DFT results

K3V3O8 in P-3m1
functional: r2SCAN+U
remark: without LO-TO splitting
maximum zone-center phonon frequency (no LO-TO splitting): 967 cm^-1

GaCl2 in Pnna
functional: AMSET without the carriers' screening of phonons (r2SCAN's bands fitted to HSE06's, with spin-orbit coupling)
relative contribution of polar optical phonons to hole scattering in the pure crystal at 600 K: 86 %
AMSET peak σS² along the most favorable axis divided by σS² along the least favorable axis at equal p-type doping and 600 K: 3.3
(S²σ)_max for hole doping along the highest-PF axis (AMSET, T = 600 K): 0.6 μW/(cm K²)
p-type conductivity at p = 10¹⁹ cm⁻³ and 600 K (AMSET): 0.00 S/cm
μh (p = 10¹⁹ cm⁻³, 600 K, AMSET): 0.0 cm² V⁻¹ s⁻¹

CoFe3 in P4/mmm, #123
functional: Meep, on r2SCAN
contrast of the reticle's dense line/space pattern: 94.0 %
best focus (BF) difference between two pitches on the photomask: 15.8 nm

GePN3 in P21
functional: r2SCAN with independent particles and HSE06's gap
constringence: 40.2
spread in the absorption edge across light polarizations: 0.12 eV
high-frequency dielectric constant ε∞ in the independent-particle approximation: 4.07
photovoltaic efficiency limit for an absorber thickness of 500 nm: 0.0 %
absorption coefficient at 589 nm: 0.00 per μm

Pt6B in C2/c, #15
functional: r2SCAN
shear elastic modulus: 17 GPa
modulus of elasticity in tension: 49 GPa

Pt3Hf2 in I4/mmm, #139
functional: r2SCAN+rVV10, from the optical spectrum
intraband plasma frequency: 4.91 eV

Sn2CaSb2 (011) in Cmcm, #63
functional: r2SCAN+rVV10
work function φ: 4.30 eV

Ga5ZnTi4 in P4/m, #83
functional: r2SCAN
compression modulus: 119 GPa

Co3FeNb2 in P63/mmc, #194
functional: r2SCAN
compression modulus: 186 GPa

perovskite NbCaO3
functional: r2SCAN, from the Fermi surface
average Drude plasma frequency: 4.05 eV

KBaPO4 in Pnma
functional: r2SCAN
E_form: -2.90 eV atom⁻¹

bcc Au
functional: r2SCAN
mass per unit volume: 18.55 g/cc
signed distance to the hull of all other phases (positive above): 22 meV atom⁻¹
atomisation energy per atom: 3.37 eV atom⁻¹
density of states at the Fermi level: 0.27 per eV per atom
lab value: Au (Fm-3m): density 19.3 g/cm³ (pure), cohesive energy 90 kcal/mol, or 3.9 eV per atom (298 K, heat of sublimation at 25 C)

B6As in R-3m
functional: a photodiode's simulation (drift-diffusion, with HSE06's gap and carriers and r2SCAN+rVV10's spectrum)
efficiency-bandwidth product: 0.00 GHz

Mn3CuBr8 in C2/m, #12
functional: r2SCAN+rVV10
remark: the magnetic order is undecided
largest site-resolved magnetic moment: 4.45 μ_B
saturation magnetization: 0.22 T
E(lowest non-FM order) − E(FM): -8 meV per magnetic atom

Ru2Bi2O7 in Fd-3m, #227
functional: PBEsol
E_form: -1.19 eV atom⁻¹

magnesiochromite (Cr2MgO4)
functional: r2SCAN
mean atomic volume: 10.3 Å³ per atom
lab value: volume 10.32 Å³/atom (293 K, diffraction)